In experiments on GaS (P63/mmc), the volume is 21.57 Å³/atom (diffraction). Calculations on GaS in R3̄m with BEEF-vdW yield a volume of 23.7 Å³/atom.
As measured, LaGaO3 (R-3c) at ambient pressure has a volume of 11.91 Å³/atom (diffraction). With r2SCAN meta-GGA, we obtain for rhombohedral LaGaO3 in R-3c (at 15 GPa) a volume of 11.0 Å³/atom.
Calculations on ZnMgS2 in P4/mmm with r2SCAN meta-GGA yield a volume of 16.9 Å³/atom.
With r2SCAN meta-GGA, we obtain for MgTiCuPt in F-43m a volume of 15.0 Å³/atom.
When Cl2Hg3Se2 (I213) is measured, the volume is 26.56 Å³/atom (diffraction). Calculations on Cl₂Hg₃Se₂ in I2₁3 with HSE06 hybrid DFT yield a volume of 28.5 Å³/atom.
Calculations on Sb₂SnSrZn in Cmc2₁ with DFT (PBEsol) yield a volume of 28.1 Å³/atom.
With AM05, we obtain for Al₂ScSi in Cmcm a volume of 16.7 Å³/atom.
With DFT (PBEsol), we obtain for PS₂SeTeTl in P1 a volume of 28.0 Å³/atom.
With LAK, we obtain for Ag₂Al₂SSe₂Te in P1 a volume of 26.4 Å³/atom.
With PET-OMAD-S (machine-learned potential), we obtain for Cl₄InK₂Tl in P2/m a volume of 31.0 Å³/atom.
Calculations on Si₃Sn in Cm with PET-OMat-S (machine-learned potential) yield a volume of 23.8 Å³/atom.
Calculations on CaI₆RbSb in P312 (+0.75% (0001) biaxial strain) with PET-OMAD-S (machine-learned potential) yield a volume of 46.6 Å³/atom.
With r²SCAN-L, we obtain for GaHfMgRh in F4̄3m a volume of 16.8 Å³/atom.
Calculations on VPt2Ni2 in C2/m with SevenNet-0 (machine-learned potential) (remark: doubtful: it relaxed to a cell whose proportions differ from the given one's by over 8%) yield a volume of 13.0 Å³/atom.
With PET-OMAD-S (machine-learned potential), we obtain for Ca₂Mg₆N₆Sr in P3̄1m a volume of 13.5 Å³/atom.
Calculations on CsKLi2Cl4 in Cmmm with DFT (PBEsol) yield a volume of 28.7 Å³/atom.
Calculations on Ca₂MgNSn in P4/mmm with r2SCAN meta-GGA yield a volume of 21.1 Å³/atom.
When unstrained BP (F-43m) is measured, the volume is 11.77 Å³/atom (diffraction). Calculations on wurtzite BP (+0.5% (101̄0) biaxial strain) with TM yield a volume of 11.6 Å³/atom.
With r2SCAN meta-GGA, we obtain for Au₃La₂Zn in Pmm2 a volume of 23.9 Å³/atom.
Calculations on BiEr₂N₂ in I4/mmm with SevenNet-l3i5 (machine-learned potential) yield a volume of 18.1 Å³/atom.
With MS-B86bl, we obtain for Ag5Al in P4/mmm (at 6 GPa) a volume of 16.0 Å³/atom.
Calculations on GaTiZnZr in I4̄m2 with PET-MAD-S 1.6 (machine-learned potential) yield a volume of 16.9 Å³/atom.
Calculations on Cd2Sn3O8 in C2/m with DFT-LDA yield a volume of 13.3 Å³/atom.
Calculations on C₃Si₃Sn₂ in Pm with PET-OMat-S (machine-learned potential) yield a volume of 15.3 Å³/atom.